Crystal & Space group & Case & Method & Remark & Result & expt. \\
\hline
CdZnO2 & P4/mmm & (110) surface, 6.8 Å film & PW91 & - & surface energy 0.61 J/m² & - \\
In4Ba(100) slab & I4/mmm, #139 & 4.9 Å thick film & PBEsol & - & density of states N(E) averaged over approximately EF ± 0.2 eV 0.786 states/eV per atom & - \\
TaMoGeSi3 & P4mm & Zn substituting for Si (next to 1 Ge, 4 Mo, 4 Si and 1 Ta), 16.7% Zn & PBE & - & density of states N(E) averaged over approximately EF ± 0.4 eV 0.386 states/eV per atom & - \\
Ti4S4Te3Se & - & isolated sheet & PBEsol & doubtful & work function Φ 5.15 eV & - \\
AlMo2C MAX phase & - & neutral N interstitial, 32-atom host supercell, chemical potentials taken from the elemental phases & PBE & - & formation energy -0.78 eV & - \\
δ′-Ti2N & I41/amd & (001) surface, 6.6 Å film & optB86b-vdW & - & work function Φ 3.74 eV & - \\
orthorhombic MgGeN2 & Pna21 & - & PBE+D3 & - & computed bandgap 2.80 eV & MgGeN2 (Pna21): band gap = 4.28 eV (film, optical transmittance) \\
FeLaSi & - & (100)-oriented slab, with a thickness of about 8 Å, orientation given in the ordered crystal's own axes & optB88-vdW & - & work function Φ 3.02 eV & - \\
Pd2Co5 & R-3m, #166 & Ni replacing Co (site 1 of 3), with 5% nickel & PBE & - & density of states N(E) averaged over approximately EF ± 0.4 eV 1.082 states/eV per atom; spin polarization near EF -68.51 %; M_tot per cell 36.19 μB; largest atomic spin magnetic moment 1.858 μB & - \\
Al2GaP2As(11-20) slab & P3m1, #156 & 5.9 Å thick film & r²SCAN & - & conduction band minimum below the vacuum level 5.08 eV & - \\
TaSi5C6 & P3m1, #156 & - & GFN1-xTB (tight binding) & doubtful: the average over energy may be far from the value at the Fermi level itself, and can even change the other way & density of states N(E) averaged over approximately EF ± 0.4 eV 0.228 states/eV per atom & - \\
orthorhombic tridymite (silicon dioxide) & C222_1, #20 & - & PBE & - & unit-cell parameter a 5.034 Å; b-axis length 8.908 Å; c 8.410 Å; volumetric mass density 2.116 g cm⁻³; average distance from each atom to its closest neighbor 1.631 Å; smallest interatomic separation 1.625 Å & a = 5.034, b = 8.755, c = 8.212 Å (diffraction, on the paper's own axes), density = 2.26 g/cm³ (α-tridymite, natural mineral) \\
ilmenite-type zinc metastannate(0001) slab & - & 9.5 Å thick film & PBE & - & computed bandgap 1.92 eV & bulk ZnSnO3 (R-3): optical gap = 3.7 eV (at an unstated temperature, by optical absorption) \\
Al2GaInP4(010) slab & Cm, #8 & 7.9 Å thick film & PBEsol & - & computed Eg^dir 1.607 eV & - \\
SnSi3O8 & Immm, #71 & Bi replacing Sn, 1-in-4 replacement & r2SCAN+D3(BJ) & - & energy of substitution 5.13 eV & - \\
Ga2InAs3 & Imm2, #44 & - & LDA & doubtful: the gap is so narrow that the bands may be crossed or inverted & computed bandgap 0.08 eV & - \\
Ta2GeTe(010) slab & Imm2, #44 & 5.4 Å thick film & PBEsol & - & density of states N(E) averaged over approximately EF ± 0.2 eV 0.745 states/eV per atom & - \\
ZrO2 & P42/nmc & (100) surface, 16.3 Å film & SevenNet-l3i5 (machine-learned potential) & - & surface energy 1.05 J/m² & ZrO2 (tetragonal, P42/nmc): mean surface energy = 0.9 J/m² (nanostructure, surface enthalpy, nanocrystalline samples, area from XRD crystallite size, oxide melt solution calorimetry) \\
yttria(001) slab & P-42_1c, #114 & 11.7 Å thick film & MACE-MPA-0 (machine-learned potential) & - & surface energy 1.29 J/m² & Y2O3 (cubic, Ia-3): mean surface energy = 1.66 J/m² (surface enthalpy) \\
lanthanum titanium trioxide & I4/mcm, #140 & - & r²SCAN & - & average volume per atom 12.2 Å^3/atom & LaTiO3 (Pm-3m): volume = 12.05 Å³/atom (diffraction) \\
AlGaS3(001) slab & C2/m, #12 & 20.6 Å thick film & HSE06@PBE & - & valence band maximum below the vacuum level 7.20 eV & - \\
InGaSb2 & P1 & Te substituting for Sb (next to 2 Ga and 2 In), 1 in 18 & PBEsol & - & unit-cell parameter a 6.341 Å; b-axis length 7.744 Å; c 8.964 Å; mean dopant-site bond length (CN = 4) 2.844 Å; per-atom volume change ΔV/V0 0.902 % & - \\
diiron boride(101) slab & I4/mcm, #140 & 6.4 Å thick film & LDA & doubtful: it includes the strain energy of another functional's geometry & surface energy 3.42 J/m² & - \\
gallium-I & - & - & PET-OMAD-S (machine-learned potential) & - & average volume per atom 19.1 Å^3/atom & volume = 19.59 Å³/atom (diffraction) \\